DFT results

GaAl4P5 (I-4), (100) surface, 17.3 Å film / DFT-PBE / ionisation energy 5.56 eV
alpha-SnSe (Pnma), sheet, 3 layers / rev-vdW-DF2 / ionisation energy 4.53 eV [observed: SnSe (orthorhombic (GeS-type, Pnma)): ionisation energy = 4.92 eV ((100) face, XPS secondary cut-off)]
berndtite (tin disulfide) (P-3m1), 2D sheet, 1 layer / revTPSS / ionisation energy 6.83 eV [observed: SnS2 (P-3m1): ionisation energy = 6.44 eV (single crystal, 300 K, slight surface contamination, possible band bending, XPS)]
thallium fluoride-I, 2D sheet, 4 layers / DFT-PBE / ionisation energy 5.40 eV
BaS (P63/mmc), (11-20) surface, 4.4 Å film / DFT-r2SCAN / ionisation energy 4.85 eV [observed: BaS (cubic, Fm-3m): ionisation energy = 4.9 eV (298 K, photoelectric threshold)]
alpha-germanium, (001)-oriented surface, 5.8 Å film, hydrogen-capped / DFT-PBE / ionisation energy 5.13 eV
Na4ZnCdS4 (I222), (001)-oriented surface, 10.9 Å film / DFT (LDA) / ionisation energy 4.95 eV
zinc oxide (ZnO), (10-10)-oriented film, about 11 Å thick, with Ni for the outermost Zn / DFT-PBE / ionisation energy 5.45 eV
anatase hafnium oxide, (001)-oriented surface, 10.6 Å film / DFT-PBE / ionisation energy 5.89 eV
InGaSe2 (P-3m1), 2D sheet, 1 layer / PBE+D3(BJ) (remark: doubtful) / ionisation energy 6.05 eV
germanium selenide (GeSe), 2D sheet / DFT-HSE06 / ionisation energy 4.41 eV
GaAl3N4 (Cm), (010)-oriented surface, 6.3 Å film / HSE06@PBE / ionisation energy 6.77 eV
magnesium germanium nitride (MgGeN2) (P3m1), (11-20)-oriented surface, 9.6 Å film / revPBE+D3(BJ) / ionisation energy 4.43 eV
strontium magnesium tungstate (Sr2MgWO6) (I4/m), (100)-oriented surface, 5.6 Å film / DFT (LDA) / ionisation energy 4.82 eV
InAlP2 (Pmn21), (100)-oriented surface, 8.0 Å film / DFT-r2SCAN / ionisation energy 5.89 eV
Sn4Se3S5 (Cm), sheet, 1 layer / PBE+D3(BJ) (remark: doubtful) / ionisation energy 6.29 eV
rock-salt cesium chloride (Fm-3m), (001)-oriented surface, 10.6 Å film / DFT-HSE06 / ionisation energy 6.73 eV [observed: CsCl (Pm-3m): ionisation energy = 7.71 eV (photoelectric threshold)]
titanium dioxide (TiO2), (101)-oriented film, about 10 Å thick, with S for the outermost O / DFT-PBEsol / ionisation energy 7.20 eV
HfSiO4 (I41/amd), (110) surface, 9.4 Å film / PBE0@PBE / ionisation energy 9.55 eV
Sn3Ge (P3m1), (11-20)-oriented surface, 9.1 Å film, hydrogen-capped / DFT-r2SCAN / ionisation energy 4.80 eV
TiSnS4 (Imma), (110)-oriented surface, 5.1 Å film / DFT (LDA) / ionisation energy 6.10 eV
Janus SnSSe (P3m1), sheet, 2 layers / DFT (LDA) (remark: doubtful) / ionisation energy 6.50 eV
Cu4OSe (P-43m), (110)-oriented surface, 6.6 Å film / DFT-PBEsol / ionisation energy 5.20 eV
W2MoS6, sheet / DFT-PBE / ionisation energy 5.78 eV